zirconium oxide (Zr4O) (Pm-3m, no. 221) by r²SCAN => shear modulus 67 GPa, Young's modulus of elasticity 173 GPa
Mg5SeS4 (I4/mmm) by a calculation of effective masses (r2SCAN on HSE06's structure, without spin-orbit coupling) => splitting between the spin-up and spin-down conduction band minima 0.00 eV, interband spacing to the next-higher band at the electron band edge 0.59 eV, closest approach in energy of the top valence band to the next lower band around the VBM 0.00 eV, m_h* along the lightest direction 0.95 m_0, maximum eigenvalue of the hole effective-mass tensor 1.26 m_0, magnitude of the exchange splitting of the valence band edge 0.00 eV
MnCo2Ga8 intermetallic (Cmmm, no. 65) by r²SCAN => cell volume per atom 16 Å³/atom
lanthanum cobalt arsenide (LaCo2As2) (I4/mmm, no. 139) by r²SCAN => elongation of the crystal's equilibrium form 1, flatness of the Wulff polyhedron 1.575, average surface energy of the equilibrium crystal shape 0.86 J/m^2, formation energy of a 5-nanometer particle -0.628 eV atom⁻¹, sphericity of the Wulff shape 0.85
gadolinium bismuth bromide (GdBiBr6) (C2, no. 5), (001) surface by r2SCAN+rVV10 => CO adsorption energy with the functional used in this calculation -0.088 eV, adsorbate bond length d(CO) 1.127 Å
B2 YIn (Pm-3m), (110) surface by RPBE => RPBE-calculated nitrogen adsorption energy ΔE_N* -1.21 eV
lithium copper niobium oxide (Li3CuNb8O22) (P1, no. 1), (001) surface by r²SCAN (remark: may be polar) => E_surf 1.0 J/m^2
Co6Si2B (P-62m, no. 189) by r²SCAN => total magnetic moment per atom 0.0 μB per atom
Hg2InBi5 intermetallic (Cm, no. 8), (100) surface by r2SCAN+rVV10 => E_surf 0.5 J/m^2
N3S3F3 (R-3), (14-50) surface by r2SCAN+rVV10 => E_surf 0.1 J/m^2
LiAl3As2Te2 (P-4m2) by the study of doping limits (r2SCAN, against HSE06's band edges) => p-type Fermi level limit above E_v 0.20 eV, depth of the n-type pinning level below the bottom of the conduction band 0.33 eV
sodium niobium oxide (NaNb8O14) (Pbam, no. 55) by r²SCAN (remark: the magnetic order is undecided) => maximum on-site magnetic moment 0.07 μ_B, net magnetization 0.04 T, magnitude of the spin polarisation P at the Fermi energy 75 %, energy change from FM to the most stable non-FM ordering 3 meV per magnetic atom
zinc palladium oxide (Zn15PdO16) (P1, no. 1) by r²SCAN => compression modulus 143 GPa
yttrium silver nitride (Y3AgN) (Imma, no. 74), neutral nitrogen monovacancy, N-rich by r²SCAN => formation enthalpy 4.1 eV
TiCoBi intermetallic (F-43m, no. 216) by r2SCAN+rVV10 => density 9.87 g/cm3, E_hull (compound itself excluded from the hull) -6 meV atom⁻¹, atomization energy per atom 4.41 eV atom⁻¹
tungsten nickel boride (W3NiB3) (Cmcm, no. 63), (130) surface by the study of adsorption in HSE06 (starting from r2SCAN's structures) => adsorption energy E_ads of H at the HSE06 level -1.015 eV
yttrium arsenide (Y4As3) (R-3m, no. 166), (01-15) surface by r2SCAN+rVV10 => work function φ 3.3 eV
silver indium telluride (AgIn5Te8) (P-42m, no. 111) by HSE06 => computed E_g (direct) 1.09 eV, computed band gap including spin-orbit coupling 0.86 eV [measured: band gap 1.11 eV (optical); AgIn5Te8 (alloy, I-42m): band gap 0.99 eV (UV-vis absorption)]
Sc3SiS2 (C2/m) by r2SCAN+rVV10 (remark: 100% if the elements aren't told apart) => area fraction of the dominant facet family in the Wulff shape 67 %
potassium metazirconate (K2ZrO3) (Pnma, no. 62) by r2SCAN+rVV10 => shear modulus 26 GPa, Young's modulus of elasticity 67 GPa
elemental silver (Ag) by r²SCAN => density 10.36 g/cm3, E_hull (compound itself excluded from the hull) 2 meV atom⁻¹, atomization energy per atom 2.87 eV atom⁻¹, D(E_F) 0.26 per eV per atom [measured: density 10.492 g/cm³ (polycrystal, 293 K, vacuum-distilled), cohesive energy 284.6 kJ/mol (fcc)]
wurtzite AlN (P63mc) by HSE06+D3 => enthalpy of formation -1.6 eV atom⁻¹ [measured: formation enthalpy -318 kJ/mol (298.15 K)]
ScAl3C3 (P63/mmc) by r²SCAN => total magnetic moment per atom 0.0 μB per atom
ordered ZnSiAs1.5P0.5(210) surface (C2, no. 5) by r²SCAN => E_surf 0.9 J/m^2
ordered BaZr0.25Ti0.75O3 (I4mm, no. 107) by HSE06 (on a learned potential's structures, which DFT didn't relax again where its forces were small, with any size correction from that potential's own relaxations, and in HSE06's lattice) => copper interstitial migration energy along the most favorable pathway (HSE06) 0.698 eV
calcium bismuth oxide (Ca3Bi2O) (Cmcm, no. 63) by r²SCAN => enthalpy of formation -1.7 eV atom⁻¹
K2PtAs2Se6 (P-3) by r2SCAN+rVV10 => density 5.08 g/cm3, E_hull (compound itself excluded from the hull) 20 meV atom⁻¹, atomization energy per atom 3.37 eV atom⁻¹
ZnBeO2 (Pna21) by HSE06 => computed E_g (direct) 4.80 eV
Bi6TeO12 (R-3, no. 148) by HSE06 => computed E_g (direct) 3.79 eV
NbV3O10 (P-4m2) by r2SCAN+rVV10 => computed band gap E_g 1.5 eV
Ta2NbRe (Fm-3m), (110) surface by r²SCAN (remark: on (110), with the saddle 0.51 eV below the gas) => E_a(H2O(g) dissociative adsorption, r2SCAN) 0.00 eV
barium iridium oxide (Ba2IrO4) (I4/mmm, no. 139), neutral oxygen monovacancy, O-rich by r²SCAN => formation enthalpy 3.2 eV